{"compound": "Ti2NbTaSi4", "space_group": "Pmmm", "system": "(010) in-plane biaxial strain of -1.6%", "method": "PET-OMAD-S (machine-learned potential)", "volume [Å³/atom]": 14.7}
{"compound": "rocksalt RbBr", "method": "PBE+D3(BJ)", "volume [Å³/atom]": 40.8, "experimental value": "volume = 40.65 Å³/atom (diffraction)"}
{"compound": "InAlNSb", "space_group": "R3m", "system": "(0001) in-plane biaxial strain of -1%", "method": "LDA", "volume [Å³/atom]": 20.6}
{"compound": "trigonal Se", "system": "(0001) in-plane biaxial strain of -1.6%", "method": "PET-MAD-S 1.6+D3(BJ) (machine-learned potential)", "remark": "doubtful: it relaxed to a cell whose proportions differ from the given one's by over 8%", "volume [Å³/atom]": 26.8, "experimental value": "unstrained Se (P3121): volume = 26.10 Å³/atom (diffraction)"}
{"compound": "ZnCdO2", "space_group": "P4/mmm", "method": "PBE", "volume [Å³/atom]": 12.2}
{"compound": "Sr2MnO4", "space_group": "I4/mmm", "system": "-2% uniaxial strain along [110]", "method": "PET-OMat-S (machine-learned potential)", "volume [Å³/atom]": 13.2, "experimental value": "unstrained Sr2MnO4 (I4/mmm): volume = 12.80 Å³/atom (diffraction)"}
{"compound": "TaNb2WC2", "space_group": "P3m1", "system": "(0001) in-plane biaxial strain of -1%", "method": "PBE", "volume [Å³/atom]": 13.5}
{"compound": "NbP", "space_group": "I41md", "method": "LAK", "volume [Å³/atom]": 16.3}
{"compound": "Ta5MoC3N3", "space_group": "P3m1", "system": "uniaxially strained by -1% along [11-20]", "method": "PBEsol", "volume [Å³/atom]": 10.5}
{"compound": "SnGeSi2O8", "space_group": "Pm", "system": "(010) in-plane biaxial strain of -2%", "method": "SevenNet-0 (machine-learned potential)", "volume [Å³/atom]": 9.3}
{"compound": "tetragonal LaOCl", "system": "(001) in-plane biaxial strain of -1.5%", "method": "PBEsol", "volume [Å³/atom]": 18.7, "experimental value": "unstrained LaOCl (P4/nmm): volume = 19.46 Å³/atom (diffraction)"}
{"compound": "InGaPAs", "space_group": "P3m1", "system": "(0001) in-plane biaxial strain of -2.4%", "method": "r²SCAN", "volume [Å³/atom]": 23.3}
{"compound": "Cs4SnO4", "space_group": "C2/c", "method": "PBE", "volume [Å³/atom]": 27.5, "experimental value": "Cs4SnO4 (P21/c): volume = 25.88 Å³/atom (diffraction)"}
{"compound": "BiAgO2", "space_group": "P63/mmc", "method": "PBE", "volume [Å³/atom]": 18.9}
{"compound": "SnGeSb4Se8", "space_group": "P2/m", "method": "PBE", "volume [Å³/atom]": 25.9}
{"compound": "Ti2Ni2GeSi3", "space_group": "Pm", "method": "PBE", "volume [Å³/atom]": 14.1}